First-principles data

We ran GGA-PBEsol on L21 Ni2MnIn and found that its volume is 13 Å³ per atom. Experimentally, it has a volume of 14.01 Å³/atom (diffraction).

We ran PBEsol0 on a substitutional gallium impurity at the silicon site (Ga_Si) in wurtzite carborundum (5.56% Ga-doped) (remark: doubtful) and found that its net spin moment of the cell is 0.250 μB and its largest spin moment on one atom is 0.022 μB.

We ran GGA-PBE on a substitutional tin atom (Sn_Sb) in gray antimony (Sb) (1 of 32 replaced) and found that its substitution energy is 0.0 eV.

We ran GGA-PBEsol on the PtNiGeSi(110) surface [No. 99] (7.0 Å thick film) and found that its density of states within about 0.2 eV of the Fermi level is 0.326 states/eV per atom.

When OsFe2NiB4 [No. 6] is calculated with GGA-PBE, the volume is 9 Å³ per atom.

When a substitutional manganese impurity at the tungsten site (Mn_W) (site 4 of 4) in W4Ni3 [No. 42] (6.25% Mn-doped) is calculated with vdW-DF-cx, the density of states within about 0.4 eV of the Fermi level is 0.868 states/eV per atom, the spin polarisation near the Fermi level is 2.66 %, the net spin moment of the cell is 2.212 μB and the largest spin moment on one atom is 2.262 μB.

We ran GGA-PBEsol on the nickel monosilicide(010) surface [No. 59] (6.5 Å thick film) and found that its mean distance to the nearest neighbour is 2.301 Å, its distance between the film's outermost nuclei is 4.850 Å and its shortest distance between two atoms is 2.267 Å.

We ran HSE06@PBE on ordered Cd0.5Zn0.5S0.5Se0.5 [No. 160] and found that its theoretical band gap is 1.5 eV. In experiments on Cd0.5Zn0.5S0.5Se0.5 (wurtzite, P63mc), the band gap is 2.45 eV (film, 300 K, optical transmission).

When ordered Hf0.5Ti0.5N [No. 59] is calculated with GGA-PBE, the theoretical band gap is 0.0 eV.

When fluorite-type platinum dialuminide is calculated with GGA-PBE, the volume is 17 Å³ per atom. Measurements on PtAl2 (Fm-3m) find a volume of 17.20 Å³/atom (diffraction).

We ran GGA-PBE on the cubic dipotassium hexabromoplatinate(111) surface (11.5 Å thick film) and found that its electron affinity is 4.9 eV.

When a sheet of HfSSe [P3m1] (3 layers) is calculated with GGA-PBE, the mean electron effective mass is 0.39 electron masses.